DFT results

When Ta3B8 (Fmmm, orthorhombic) is calculated with DFT (r2SCAN), the α²F-weighted log-average phonon energy from r2SCAN is 37.2 meV and the electron–phonon coupling constant times mean square phonon energy in r2SCAN is 935 meV².
We ran the Boltzmann equation for a metal (on r2SCAN's electron-phonon coupling, with PBEsol's spin-orbit correction) on CaIrAl4As2 (R-3m, rhombohedral) (spin-orbit: if heavy) and found that its phonon-limited electrical resistivity at 300 K is 23.46 μΩ-cm, its r2SCAN electron-phonon resistivity at 300 K in the lowest-resistivity direction, including any SOC correction is 15.84 μΩ-cm, its resistivity along the most resistive direction divided by that along the least resistive (r²SCAN, any spin-orbit correction included) is 39.07, its r2SCAN electron mean free path at 300 K, including any spin-orbit correction is 20.9 nm, its electron transport relaxation time τ_tr at 300 K (Drude model, r2SCAN, incl. any SOC correction) is 24.1 fs and its r2SCAN resistivity of a square wire of width 8 nm at 300 K, including any spin-orbit correction is 40.0 μΩ-cm.
We ran r2SCAN+U on BaVO3 (C222_1, orthorhombic) and found that its crystal density is 5.96 g/cm3 and its energy above the convex hull of competing phases is 59 meV atom⁻¹.
We ran r2SCAN+D4 on the (010) surface of SiTe (Cmc21) and found that its ionisation energy is 4.67 eV.
We ran DFT (r2SCAN) on BaSi7P10 (P1, triclinic) and found that its volume per atom is 20.6 Å^3/atom.
When a (001)-oriented Rb4CaP surface (P4/nmm, tetragonal) is calculated with DFT (r2SCAN), the surface energy is 0.09 J/m².
We ran DFT (r2SCAN) on CaCl2-type PtO2 and found that its bulk modulus is 237 GPa. When PtO2 (Pa-3) is measured, the bulk modulus is 314 GPa.
When MgSi2O5 (P2/c, monoclinic) is calculated with DFT (r2SCAN), the total magnetic moment per atom is 0.00 Bohr magnetons per atom.